With DFT (r2SCAN), we obtain for Gd3RuO7 in Cmcm an E_form of -2.96 eV/atom.
Calculations on the (210) surface plane of ordered Sr0.75Ca0.25O in Pm-3m with DFT (r2SCAN) yield a surface energy γ of 0.98 J m⁻².
With PBEsol+DMFT at 600 K with a fixed double counting, we obtain for CrGa4 in Im-3m a relative DMFT spectral weight of the magnetic ions at the poorer gap edge (taken as 0 for no gap or a gap set by a wide band) of 0.00 %.
Calculations on Mn4RuTa5 in P4/mmm with r²SCAN+DMFT at 600 K with a fixed double counting, paramagnetic yield a band gap of the paramagnetic state from DMFT of 0.0 eV, a DMFT mass renormalization of 1.09, an electronic specific heat coefficient γ per formula unit from dynamical mean-field theory of 8.2 mJ/(mol K²), a largest instantaneous local magnetic moment along one axis from DMFT of 1.64 μB and a largest dynamically screened local magnetic moment along a single axis in the paramagnetic phase (DMFT) of 0.09 μB.
Calculations on Al2GeTe in I-42d with DFT (r2SCAN) yield an incompressibility of 56 GPa.
With DFT (r2SCAN), we obtain for La4BiTe3 in I4/mmm an incompressibility of 56 GPa.
Calculations on the (11-20) surface plane of Au3GaMg2 in P-3m1 with DFT (r2SCAN) yield an electron work function of 4.31 eV.
Calculations on CdLiO2Rb in C2/m with hybrid DFT (HSE06) yield a theoretical min. direct gap of 2.68 eV.
With hybrid DFT (HSE06), we obtain for gallium monoxide in Imm2 a theoretical min. direct gap of 2.84 eV.
With DFT (r2SCAN), we obtain for K2ZnH4 in Pnma a magnetic moment per atom of 0.00 Bohr magnetons per atom.
With r²SCAN+rVV10, we obtain for Se5Zr in Cmcm an incompressibility of 30 GPa.
Calculations on FeB-type manganese monoboride (double counting: fixed, bands: r2scan, kelvin: 600) with r²SCAN+DMFT at 600 K with a fixed double counting yield a relative DMFT spectral weight of the magnetic ions at the poorer gap edge (taken as 0 for no gap or a gap set by a wide band) of 0.00 %.
With r²SCAN+rVV10, we obtain for I8In2Sr in I422 a crystal density of 4.05 g/cc, an energy above the lowest-energy combination of other phases of 49 meV/atom and a cohesive energy of the solid of 2.64 eV/atom.
Calculations on P5Sc in P21/m with r²SCAN+rVV10 yield an average volume per atom of 18.5 Å³/atom.
With hybrid DFT (HSE06), we obtain for Ruddlesden-Popper Sr2TiO4 in I4/mmm a HSE06 Young's modulus of 207 GPa, a G of 82.8 GPa, a Heyd–Scuseria–Ernzerhof (HSE06) bulk modulus B of 139 GPa and a polycrystalline Poisson's ratio of 0.251.
With G0W0 with the Wannier-Mott model (from r²SCAN), we obtain for BeS5Zn4 in I-4 (remark: with the binding by the Wannier-Mott model) a theoretical optical gap E_opt from G_0W_0 plus the Bethe-Salpeter equation of 4.16 eV and a G0W0-BSE energy of the first direct exciton of 4.16 eV.
Calculations on the (001) surface plane of BFe2Ni in Pnma with DFT (r2SCAN) yield an electron work function of 4.76 eV.
With DFT (r2SCAN), we obtain for BaN2Th in P63/mmc a crystal density of 8.40 g/cc, an energy above the lowest-energy combination of other phases of -89 meV/atom and a cohesive energy of the solid of 5.81 eV/atom.
Calculations on Ca2O5Te in C2/c with DFT (r2SCAN) yield a G of 64 GPa and a tensile modulus of 164 GPa.
Calculations on GeTi2Zr in Cmcm with PBEsol+DMFT at 600 K with a fixed double counting, paramagnetic yield a band gap of the paramagnetic state from DMFT of 0.0 eV, a DMFT mass renormalization of 1.19, an electronic specific heat coefficient γ per formula unit from dynamical mean-field theory of 9.5 mJ/(mol K²), a largest instantaneous local magnetic moment along one axis from DMFT of 1.67 μB and a largest dynamically screened local magnetic moment along a single axis in the paramagnetic phase (DMFT) of 0.21 μB.
With DFT (r2SCAN), we obtain for O4PbSn in I-4 a crystal density of 5.10 g/cc, an energy above the lowest-energy combination of other phases of 433 meV/atom and a cohesive energy of the solid of 3.89 eV/atom.
With a photovoltaic cell's simulation (drift-diffusion, with HSE06's gap and AMSET on r²SCAN's bands), we obtain for Mg2S3Zn in Cc a PCE under the lamp of 0 %.
Calculations on rock salt scandium phosphide in Fm-3m with DFT (r2SCAN) yield an incompressibility of 103 GPa.
Calculations on Ag4CaGa2 in P42/mnm with DFT (r2SCAN) yield an average volume per atom of 19.4 Å³/atom.
Calculations on AlAs3Ca3 in Pnma with DFT (r2SCAN) yield an E_form of -1.27 eV/atom.
Calculations on Zn5TeSe4 in I-4m2 with evGW0 from r²SCAN yield an E_g^dir (evGW₀) of 2.56 eV.
Calculations on HS2Sb in Pnma (compare: mixture) with PBEsol against the same mixture relaxed again yield a ΔE vs. competing-phase mixture (PBEsol) of -12 meV/atom.
With r²SCAN+rVV10, we obtain for As3In5S3 in Cm a theoretical band gap volume deformation potential of -2.53 eV, a pressure derivative of the band gap of 64.6 meV per GPa and a theoretical volume deformation potential of the minimum direct band gap of -2.53 eV.
With DFT (r2SCAN), we obtain for GeNbPt in Pnma a theoretical bandgap of 0.00 eV. In the lab, it shows a band gap of 0 eV (metallic, no gap).
Calculations on H4Nb5 in Cccm with DFT (r2SCAN) yield an incompressibility of 188 GPa.
Calculations on Au2MgS4Sn in P2 with DFT (r2SCAN) yield a magnetic moment per atom of 0.00 Bohr magnetons per atom.
Calculations on LiGdBr in P-3m1 with r²SCAN+rVV10 yield an area-normalized exfoliation energy of 14.3 meV/Å², a monolayer ionization potential of 3.941 eV, an areal magnetization of an isolated monolayer of 0 μB per nm², a theoretical E_g(monolayer) − E_g(bulk) of 0.00 eV and a vacuum level difference across the freestanding monolayer of 0.00 eV.